Computed values

[HISS+SOC] Ge2Sc2S2Te3 [R3m]: calculated lowest direct bandgap = 1.785 eV
[mBJ] Mg2TiO4 [C2/m]: calculated lowest direct bandgap = 3.855 eV
[HISS] TiSiO4 [Cmmm]: calculated lowest direct bandgap = 3.466 eV
[DD-r²SCANH] Tl2NaIrF6 [Fm-3m], on the lattice of K2NaIrF6: calculated lowest direct bandgap = 5.585 eV
[WC] half-Heusler LiZnP, at 3 GPa: calculated lowest direct bandgap = 1.702 eV
[SCAN] Ga2AlP2As [I-4m2], at 2 GPa: calculated lowest direct bandgap = 1.840 eV
[r²SCAN-L] Be4Te3O [P-43m]: calculated lowest direct bandgap = 0.175 eV
[PBEsol+U] scheelite-type BaMoO4, +0.8% uniaxial strain along [100]: calculated lowest direct bandgap = 4.308 eV [measured: BaMoO4 (I41/a): optical gap 4.43 eV (at an unstated temperature, by optical absorption, on a single crystal)]
[DD-r²SCANH] NaBrF2 [P63/mmc], -1% uniaxial strain along [0001]: calculated lowest direct bandgap = 5.744 eV
[DFT-HSE06] GaBP2 [P-4m2]: calculated lowest direct bandgap = 1.509 eV
[vdW-DF3-opt2] Cs2ZnSnCl6 [Fm-3m]: calculated lowest direct bandgap = 2.530 eV
[DFT-r2SCAN] BaHBrCl [Pm], +1% biaxial strain in the (001) plane, other dimensions held: calculated lowest direct bandgap = 5.570 eV
[DFT-HSE06] CaMg5P4 [P-3m1], +2.4% biaxial strain in the (0001) plane, other dimensions held: calculated lowest direct bandgap = 2.415 eV, elastic strain energy = 11.93 meV atom⁻¹, average in-plane stress (tensile positive) = 3.696 GPa
[PBEsol+D3(BJ)] HgZn4Te5 [R3m]: calculated lowest direct bandgap = 0.310 eV
[DFT-HSE06] moissanite-6H (SiC): calculated lowest direct bandgap = 4.156 eV [measured: SiC (cubic, F-43m): smallest direct gap 6.0 eV (300 K)]
[DFT-PBEsol] Ca2AgO6I [R3], +1.5% uniaxial strain along [1-100]: calculated lowest direct bandgap = 1.397 eV
[evGW@r²SCAN] zinc-blende CdS [F-43m], +3% shear strain between [110] and [001]: calculated lowest direct bandgap = 2.421 eV [measured: unstrained CdS (zincblende, F-43m): band gap 2.4 eV (300 K, direct)]
[GW (G0W0@PBE)] CdZn2S3 [I-4m2], +3% biaxial strain in the (001) plane: calculated lowest direct bandgap = 2.519 eV
[DD-RSH-CAM] K4H2ClBr [P2/m], +3% biaxial strain in the (001) plane: calculated lowest direct bandgap = 6.647 eV
[DFT-HSE06] Mg3HgSe2Te2 [P3m1]: calculated lowest direct bandgap = 1.440 eV, harmonic mean of the directional hole effective masses = 0.291 m0
[DFT-HSE06] Cs2BaCd2Se4 [C2/m], +3.6% uniaxial strain along [100]: calculated lowest direct bandgap = 2.361 eV
[DFT-r2SCAN] scheelite-type ScVO4, +1.5% biaxial strain in the (001) plane, other dimensions held: calculated lowest direct bandgap = 2.751 eV [measured: unstrained ScVO4 (I41/amd): optical gap 3.49 eV (77 K, lowest band of the luminescence excitation spectrum)]
[GW (G0W0@r²SCAN)] Mg2AsN3 [Cmc21]: calculated lowest direct bandgap = 4.709 eV
[DFT-HSE06] ZnS [R3m], on the lattice of ZnSe: calculated lowest direct bandgap = 2.713 eV [measured: unstrained ZnS (zincblende, F-43m): band gap 3.68 eV (300 K)]
[DFT-HSE06] CsRb2MgBr5 [Immm], -1.5% biaxial strain in the (100) plane: calculated lowest direct bandgap = 5.017 eV
[DFT-HSE06] ordered Ca2AuSb0.5P0.5 [P2/m] (remark: doubtful: the gap is so narrow that the bands may be crossed or inverted): calculated lowest direct bandgap = 0.143 eV
[DFT-PBEsol] ordered BeHg2Te0.5Se2.5 [Cm], -1.5% biaxial strain in the (001) plane: calculated lowest direct bandgap = 0.185 eV
[DFT (LDA)] Cd4SSe3 [R3m]: calculated lowest direct bandgap = 0.451 eV
[HISS] ordered KNa0.5Li0.5ZnSe2 [C222]: calculated lowest direct bandgap = 2.961 eV
[HSEsol] ZrPtPb [F-43m]: calculated lowest direct bandgap = 2.039 eV
[GW (G0W0@HSE06)] ordered Zn0.5Cd0.5Se [Cm], at 1 GPa: calculated lowest direct bandgap = 2.280 eV [measured: Zn0.5Cd0.5Se (alloy, F-43m) at ambient pressure: band gap 2.1 eV (experimental value quoted from Adachi's 2009 compilation)]
[DFT-HSE06] CaPbSO6 [P312]: calculated lowest direct bandgap = 3.457 eV